ThSi2-type YSi2 [I41/amd, tetragonal] was studied in PET-OMat-S (machine-learned potential) (remark: without LO-TO splitting), where its highest zone-center phonon equals 392 cm-1.
Within MACE-MPA-0 (machine-learned potential), orthorhombic Al4 Cu1 Ir1 Ni2 [Pmm2, orthorhombic] (remark: without LO-TO splitting) is found to have a highest zone-center phonon of 353 cm-1.
triclinic C1 F5 N1 S2 [P-1, triclinic] (under 3 GPa) was studied in rVV10 (remark: without LO-TO splitting), where its highest zone-center phonon equals 1885 cm-1.
Sr2BiSbO6 [R-3] (at 2 GPa) was studied in DFT-PBEsol (remark: without LO-TO splitting), where its highest zone-center phonon equals 669 cm-1.
rhombohedral C2 Cr1 Ti1 [R3m, rhombohedral] was studied in SevenNet-0 (machine-learned potential) (remark: without LO-TO splitting), where its highest zone-center phonon equals 822 cm-1.
Within DFT-r2SCAN, hexagonal Al1 Sb1 [P63/mmc, hexagonal] (-2% isotropic strain within the (0001) plane) (remark: without LO-TO splitting) is found to have a highest zone-center phonon of 253 cm-1. In experiments on unstrained Al1 Sb1 (F-43m), the highest zone-centre phonon is 319 cm⁻¹ (infrared reststrahlen reflectivity).
Within PET-OMAD-S (machine-learned potential), Ti4WV3C4 [R3m] (remark: without LO-TO splitting) is found to have a highest zone-center phonon of 740 cm-1.
rhombohedral ordered Rb0.8Cs0.2H [R-3m, rhombohedral] was studied in DFT-r2SCAN (remark: without LO-TO splitting), where its highest zone-center phonon equals 745 cm-1.